Simulation summary

We ran rSCAN on ilmenite-type NiTiO3 (at 12 GPa) and found that its net moment is 0.40 μB/atom. Experimentally, NiTiO3 (R-3) at ambient pressure has a saturation moment per atom of 0.446 μB (in a saturating field, 1.5 K, pulsed-field magnetisation). We ran vdW-DF-cx on intermetallic Co3PtCu (R3m, #160) (at 2.5 GPa) and found that its net moment is 1.06 μB/atom. When intermetallic Ru2Ir9Co (P4/mmm, #123) (-1.2% biaxial strain in the (001) plane) is calculated with GGA-PBEsol (remark: doubtful), the net moment is 0.05 μB/atom. When the iron platinum oxide Fe3PtO (Pm-3m, #221) (spins parallel) is calculated with LDA, the net moment is 1.55 μB/atom. We ran HSE on RuCrSb2 (Pmc21) and found that its net moment is 0.81 μB/atom. We ran HSE on MgMnSi (P4/nmm) (+2.4% uniaxial strain along [001], other dimensions held) and found that its net moment is 1.09 μB/atom. When the iron cobalt copper boride Fe2CoCuB4 (Imm2, #44) (-2.4% uniaxial strain along [100], other dimensions held) is calculated with GGA-PBEsol, the net moment is 0.17 μB/atom. When the manganese sulfide MnS2 (Fmm2, #42) is calculated with EV93, the net moment is 0.35 μB/atom. We ran r²SCAN on CsIrF6 (R-3m) (+0.75% uniaxial strain along [0001]) and found that its net moment is 0.25 μB/atom. We ran BEEF-vdW on intermetallic CoAl2 (Fddd, #70) (on the lattice of CoCd2) and found that its net moment is 0.16 μB/atom. When Cu2Sb-type MnAlGe (P4/nmm, #129) is calculated with optB88-vdW, the net moment is 0.58 μB/atom. Measurements on it find a net moment of 0.567 μB/atom (extrapolated to 0 K, by magnetisation measurements, on a single crystal). We ran GGA-PBEsol on Ca4Ir2Co2AlGa (C2, #5) and found that its net moment is 0.16 μB/atom. We ran r²SCAN on intermetallic ErLuNi2Ga4 (Amm2, #38) and found that its net moment is 0.38 μB/atom. When the zirconium tungsten cobalt silicide ZrWCoSi2 (I-4m2, #119) (-1.5% biaxial strain in the (001) plane) is calculated with GGA-PBEsol, the net moment is 0.26 μB/atom. We ran MS-PBEl on the cobalt nitride Co4N (Pm-3m, #221) (+2% uniaxial strain along [001], other dimensions held) and found that its net moment is 1.29 μB/atom. When intermetallic CoNi4Ru2Al4 (P3m1, #156) is calculated with r²SCAN, the net moment is 0.31 μB/atom.